DFT results

In4Al3P2As5 (space group P1), S substituting for As (site 2 of 5), 1 in 10 | DFT-LDA | calculated largest eigenvalue gap in the neighborhood of the Fermi level 0.439 eV | calculated energy gap between occupied and unoccupied states 0.000 eV
orthorhombic W$_2$Ru$_5$Co (space group No. 38), neutral vacancy on the Co sublattice, 32-atom host supercell | r²SCAN | N(E) within ~0.4 eV of E$_F$ 0.853 states/eV per atom
monoclinic CuAgNb$_2$O$_6$ (space group No. 4) | r²SCANh | calculated energy band gap 1.5 eV
tetragonal Sn$_2$HgS$_3$ (space group No. 139) | GGA-PBEsol | N(E) within ~0.2 eV of E$_F$ 0.288 states/eV per atom | Hill shear modulus 20.21 GPa | aggregate Young's modulus Y (VRH) 54.96 GPa | single-crystal elastic constant C11 104.4 GPa | single-crystal elastic constant C12 63.14 GPa | single-crystal elastic constant C13 39.62 GPa
ZrSnPtS6 (space group Cm), sheet, 2 layers | optB88-vdW | E$_{vac}$ − E$_{VBM}$ 6.7 eV
Hf5TiSn2Ge (space group Amm2) | r²SCAN | N(E) within ~0.4 eV of E$_F$ 0.453 states/eV per atom
HoRu₂Ge₂ (space group I4/mmm, no. 139) | PBEsol+SOC | calculated energy band gap 0.0 eV
triclinic Ge$_4$Se$_7$O (space group No. 1) | MACE-MPA-0 (machine-learned potential) | atomic volume 27 Å³/atom
tetragonal Cs$_2$NiCl$_5$ (space group No. 107) | PBEsol+DMFT | largest long-lived d-shell local moment in the paramagnetic state 1.042 Bohr magnetons | max. d-shell μ$_{inst}$ 1.389 Bohr magnetons
tetragonal gadolinium sulfofluoride (GdSF) (space group No. 129), neutral vacancy on the S sublattice, 24 atoms per supercell, pure elements as reference | GGA-PBEsol | formation energy 3.8 eV
Nb2SC MAX phase (space group P63/mmc), (11-20) surface, 6.5 Å film | AM05 (remark: doubtful: it includes the strain energy of another functional's geometry) | surface energy 2.2 J/m²
tetragonal AgCu$_2$SbTe$_4$ (space group No. 121) | GAM | N(E) within ~0.4 eV of E$_F$ 0.371 states/eV per atom
triclinic cadmium pyroborate (Cd$_2$B$_2$O$_5$) (space group No. 2), Cu at the Cd position (site 2 of 2), 1 out of 8 | r²SCAN+D4 | M$_{tot}$ per cell 1 Bohr magnetons | max. atomic spin moment m$_s$ 0.725 Bohr magnetons
monoclinic Sb$_2$AsS$_2$ (space group No. 12), Mn at the Sb position (3-fold site), 1 out of 12 | rVV10 | substitution energy E$_{sub}$ 0.9 eV
monoclinic TaNbN(010) surface (space group No. 11), film 4.6 angstroms in thickness | PET-OMAD-S (machine-learned potential) | surface energy 2.8 J/m²
tetragonal Sc$_5$FeZn$_4$(110) surface (space group No. 123), film 9.1 angstroms in thickness | r²SCAN | N(E) within ~0.2 eV of E$_F$ 0.796 states/eV per atom | degree of spin polarisation around E$_F$ -33.68 % | max. atomic spin moment m$_s$ 2.837 Bohr magnetons
tetragonal Ni$_2$Cu$_2$Al$_3$ (space group No. 107) | GGA-PBEsol | atomic volume 12 Å³/atom
MgIrCuAl (space group F-43m), Ru substituting for Ir, 1 in 8 | r²SCAN | substitution energy E$_{sub}$ 0.8 eV
Be8Hf3Zr (space group Fmmm) | OFR2 (remark: doubtful: it includes the strain energy of another functional's geometry) | formation enthalpy -0.2 eV/atom
delafossite ScCuO2 (space group R-3m), In substituting for Sc, 25% In | PBEsol0 | calculated largest eigenvalue gap in the neighborhood of the Fermi level 3.918 eV | calculated energy gap between occupied and unoccupied states 3.918 eV; vs measured: undoped ScCuO2 (3-layer polytype, R-3m): optical gap = 3.88 eV (powder, UV-vis absorption spectra)
La2AgSn2, (100) film, about 8 Å thick (on the ordered crystal's own axes) | HSE | N(E) within ~0.2 eV of E$_F$ 0.594 states/eV per atom
Cs2Mn3Te4 (space group Ibam), As substituting for Te, 1 in 16 | GGA-PBEsol (remark: not the ground state; doubtful: it relaxed to a cell whose proportions differ from the given one's by over 8%) | M$_{tot}$ per cell 55 Bohr magnetons | max. atomic spin moment m$_s$ 4.338 Bohr magnetons
lithia (Li$_2$O), slab cut parallel to the (311) plane, ~14 Å thick | r²SCAN | E$_{vac}$ − E$_{VBM}$ 4.4 eV
KNaZnSe2 (space group C2/c), (001) surface, 10.8 Å film | HSE | E$_{vac}$ − E$_{VBM}$ 5.2 eV